First-principles data

Within SevenNet-l3i5 (machine-learned potential), CsPbCl2Br perovskite (space group P4/mmm) (-3% [100] uniaxial strain, lateral dimensions fixed) (remark: without LO-TO splitting) is found to have an ω_max(Γ) of 146 cm⁻¹.
gallium phosphide (space group R-3m) (+2% (11-20) biaxial strain) was studied in GFN1-xTB (tight binding), where its strain energy per atom equals 7.689 meV per atom and its average of the two in-plane principal stresses (tension taken as positive) equals 2.549 GPa.
Ag3Bi (space group Pm-3m) was studied in DFT (LDA), where its formation enthalpy equals 0.09 eV per atom.
Within HSE06@PBE, As1 Ga3 P2 (space group I-4m2) is found to have a theoretical bandgap of 2.06 eV.
Within DFT (LDA), Mg2 S3 Se1 Zn2 (space group P3m1) is found to have a formation enthalpy of -1.08 eV per atom.
Within SevenNet-l3i5 (machine-learned potential), Ge2InGaTe5 (space group P3m1) (remark: doubtful: it includes the strain energy of another functional's geometry) is found to have a formation enthalpy of -0.16 eV per atom.
CsCl-type VFe was studied in WC, where its magnetization M equals 0.35 μB per atom. Experimentally, it has a net moment of 0.41 μB/atom (roughly).
Within DFT (r2SCAN), Cr2 O6 Sb1 Tl3 (space group C2/m) is found to have a magnetization M of 0.00 μB per atom.
Co1 Fe1 Ni1 (space group P3m1) was studied in r2SCAN+rVV10, where its near-Fermi-level density of states (DOS, window half-width ≈ 0.2 eV) equals 0.971 states/eV per atom, its average Fermi velocity equals 3.002 10⁵ m/s, its spin polarization P close to the Fermi level equals -72.61 % and its maximum spin magnetic moment on a single atom equals 2.765 Bohr magnetons.
Within DFT (r2SCAN), Mo1 Nb1 W2 (space group Pm) (ε_[100] = -0.75%, uniaxial) is found to have a length of lattice vector a of 2.742 angstrom, a unit-cell edge length b of 4.524 angstrom, a lattice parameter c of 5.322 angstrom, a calculated density of 14.21 g/cm^3, a mean nearest-neighbour distance of 2.742 angstrom and a shortest center-to-vertex distance in the Mo coordination polyhedron of 2.742 angstrom.
Within GW (G0W0@PBE), Ge4 S1 Se2 Te1 (space group Pm) (+2% (001) biaxial strain) is found to have a theoretical minimum direct band gap of 1.061 eV.
C2 Si1 Ti1 (space group P3m1) was studied in PET-OMAD-S (machine-learned potential), where its elastic stiffness coefficient c44 equals 49.34 GPa, its Poisson's ratio from the Hill-averaged bulk and shear moduli equals 0.309, its polycrystalline P-wave velocity equals 8.987 km s⁻¹, its polycrystalline transverse sound velocity equals 4.727 km s⁻¹ and its Debye temperature ΘD from the average sound velocity equals 695.2 K.
hexagonal-diamond germanium (space group P6_3/mmc) was studied in rev-vdW-DF2, where its lowest Γ-point phonon frequency excluding acoustic modes (imaginary reported as negative) equals 47.03 cm⁻¹.
Within PET-MAD-S 1.6 (machine-learned potential), tungsten trioxide (space group Pm-3m) (ε_[111] = +3%, uniaxial) is found to have a lowest Γ-point phonon frequency excluding acoustic modes (imaginary reported as negative) of -261.1 cm⁻¹.
Within DFT (PBEsol), Fe2AlO4 spinel (space group Fd-3m) is found to have a mean atomic volume of 10.0 Å³ per atom.
Within PET-OMat-S (machine-learned potential), Ir1 Ni2 Pt1 Si2 (space group P3m1) is found to have an elastic stiffness coefficient c44 of 48.35 GPa, a Poisson's ratio from the Hill-averaged bulk and shear moduli of 0.355, a polycrystalline P-wave velocity of 4.534 km s⁻¹, a polycrystalline transverse sound velocity of 2.148 km s⁻¹ and a Debye temperature ΘD from the average sound velocity of 302.8 K.